DFT results

In the lab, BaTiO3 (P4mm) at ambient pressure shows a volume of 12.86 Å³/atom (diffraction). At the PET-OMat-S (machine-learned potential) level, tetragonal barium titanate (space group P4mm) (under an applied pressure of 2.5 GPa) shows an average volume per atom of 13 Å3/atom. At the GFN1-xTB (tight binding) level, InAl3P2As2 (space group Pmm2) (under an applied pressure of 1.5 GPa) shows an average volume per atom of 22 Å3/atom. At the GGA-PBE level, KAgBr3 (space group R3c) shows an average volume per atom of 31 Å3/atom. Experimentally, Sn (Fd-3m) has a volume of 34.19 Å³/atom (diffraction). At the DFT-LDA level, gray tin (tin) shows an average volume per atom of 34 Å3/atom. According to optB88-vdW, Ir11Ni (space group P-6m2) has an average volume per atom of 14 Å3/atom. According to PET-OMat-S (machine-learned potential), ordered W0.75Mo0.25O3 (space group I4mm) has an average volume per atom of 14 Å3/atom. In experiments on CdS (F-43m), the volume is 24.81 Å³/atom (diffraction). At the GGA-PBE level, zinc blende cadmium sulfide (space group F-43m) shows an average volume per atom of 26 Å3/atom. At the r²SCAN level, Li6SbBi (space group R-3m) (+1% (0001) biaxial strain) shows an average volume per atom of 18 Å3/atom.